{"compound": "NaBa3SrTa3O12", "space_group": "R-3m", "method": "r2SCAN+rVV10", "volume [Å³/atom]": 13.9}
{"compound": "ordered K2Na0.5Li0.5P", "space_group": "C2/m", "method": "DFT (r2SCAN)", "volume [Å³/atom]": 28.9}
{"compound": "copper aluminum ditelluride", "space_group": "Pm", "method": "PET-MAD-S 1.6+D3(BJ) (machine-learned potential)", "volume [Å³/atom]": 25.9}
{"compound": "3R-tantalum disulfide", "method": "optPBE-vdW", "volume [Å³/atom]": 20.3, "observed": "TaS2 (Fmm2): volume 35.06 Å³/atom (diffraction)"}
{"compound": "Ba4As2O", "space_group": "I4mm", "method": "DFT (r2SCAN)", "volume [Å³/atom]": 33.0}
{"compound": "Co2HfSi2", "space_group": "Fmmm", "method": "DFT (r2SCAN)", "volume [Å³/atom]": 13.1}
{"compound": "In2Ga6As2Bi3Sb3", "space_group": "C2", "method": "PET-OMAD-S (machine-learned potential)", "volume [Å³/atom]": 29.5}
{"compound": "ZrPd5In4", "space_group": "P4/mmm", "method": "DFT (PBEsol)", "volume [Å³/atom]": 17.5}
{"compound": "CoPt3Cu4", "space_group": "P-1", "method": "EAM (force field)", "volume [Å³/atom]": 12.4}
{"compound": "Pd2AgSn4", "space_group": "R-3m", "method": "MACE-MPA-0 (machine-learned potential)", "volume [Å³/atom]": 23.0}
{"compound": "Hf4Ru3Ir", "space_group": "I4/mmm", "method": "PET-OMAD-S (machine-learned potential)", "volume [Å³/atom]": 16.7}
{"compound": "Ru4IrRhCo8", "space_group": "Pm", "method": "SevenNet-0 (machine-learned potential)", "volume [Å³/atom]": 12.5}